Computed values

DFT (LDA) run on orthorhombic perovskite magnesium titanium trioxide finished: volume = 9.5 Å³ per atom [experimental value: MgTiO3 (R-3): volume 10.25 Å³/atom (diffraction)]
PET-MAD-S 1.6 (machine-learned potential) run on TiW2NbSi4 (Pmm2) (remark: doubtful: it relaxed to a cell whose proportions differ from the given one's by over 8%) finished: bulk modulus = 163 GPa